We ran TASK on the (110) surface of KAgC2 in P4/mmm (14.9 Å film) and found that its computed minimum direct band gap is 3.522 eV.
When NaO in Immm is calculated with HSEsol, the computed minimum direct band gap is 4.125 eV.
When LaFI2 in P6_3/mmc, hexagonal is calculated with r2SCAN+D3(BJ), the computed minimum direct band gap is 3.035 eV.
When the (010) surface plane of K2AgAuS2 in C2/m, monoclinic (9.5 Å thick layer) is calculated with HSE06 hybrid DFT, the computed minimum direct band gap is 2.974 eV.
When RbKSb2S4 in C2, monoclinic is calculated with HISS, the computed minimum direct band gap is 2.770 eV.
When a sheet of SrGe2As2 in R-3m (2 layers) is calculated with r2SCAN+rVV10, the computed minimum direct band gap is 0.277 eV.
When the (100) surface plane of Mg2AgGaSe4 in I-42m, tetragonal (11.9 Å thick layer) is calculated with HSE06 hybrid DFT, the computed minimum direct band gap is 2.020 eV.
We ran HSE06 hybrid DFT on the (110) surface of ZnHfN2 in I-42d (9.9 Å film) and found that its computed minimum direct band gap is 2.333 eV.
When Sn3S4Se2 in C2/m, monoclinic is calculated with HSE06@PBE, the computed minimum direct band gap is 1.778 eV.
We ran r2SCAN+SOC on the (001) surface plane of TlCO2H in Pnna, orthorhombic (5.8 Å thick layer) and found that its computed minimum direct band gap is 3.099 eV.
When WMo4S4Se6 in Cm, monoclinic is calculated with rVV10, the computed minimum direct band gap is 1.263 eV.
When the (010) surface of AgTlS in Pnma (8.7 Å film) is calculated with r2SCAN meta-GGA, the computed minimum direct band gap is 1.841 eV.
When the (11-20) surface plane of ordered Hg0.25Zn0.75S in P3m1, trigonal (9.6 Å thick layer) is calculated with HSE06 hybrid DFT, the computed minimum direct band gap is 2.649 eV.
We ran r2SCAN+D3(BJ) on Rb2NaRhF6 in Fm-3m, cubic and found that its computed minimum direct band gap is 2.623 eV.
When the (010) surface plane of Mg2TaN3 in C2/m, monoclinic (13.9 Å thick layer) is calculated with DFT (PBEsol), the computed minimum direct band gap is 0.255 eV.
We ran HSEsol+SOC on the (001) surface of In2BiTe in Cmcm (12.3 Å film) (remark: doubtful: the gap is so narrow that the bands may be crossed or inverted) and found that its computed minimum direct band gap is 0.249 eV.
We ran DFT-LDA on the (110) surface plane of Ag2SiAs2 in I-42d, tetragonal (14.4 Å thick layer) and found that its computed minimum direct band gap is 0.881 eV.
We ran HISS on the (100) surface plane of PbSbO2I in Cmcm, orthorhombic (5.7 Å thick layer) and found that its computed minimum direct band gap is 2.699 eV. Experimentally, bulk PbSbO2I (alloy, I4/mmm) has a band gap of 2.48 eV (UV/Vis diffuse reflectance).
We ran DFT (PBEsol) on a (11-20)-oriented slab of Rb2K2BeAs2 (approximately 8 Å thick, indexed in the unit cell of the ordered structure) and found that its computed minimum direct band gap is 0.267 eV.
When the (100) surface of SrMoO4 in Cmcm (7.6 Å film) is calculated with HSE06 hybrid DFT, the computed minimum direct band gap is 5.891 eV.
We ran HSE06+D3(BJ) on a free-standing 2D crystal of TiSn4S5Se5 in Cm, monoclinic (1L) and found that its computed minimum direct band gap is 1.417 eV.
When the (001) surface plane of CoPSe in P2_13, cubic (8.3 Å thick layer) is calculated with HSE06 hybrid DFT, the computed minimum direct band gap is 1.084 eV.
We ran HSE06 hybrid DFT on the (110) surface of MgZn2Te3 in Cmc21 (12.8 Å film) and found that its computed minimum direct band gap is 2.886 eV.
We ran GLLB-SC on PbCd2SeTe2 in Cm, monoclinic and found that its computed minimum direct band gap is 2.400 eV.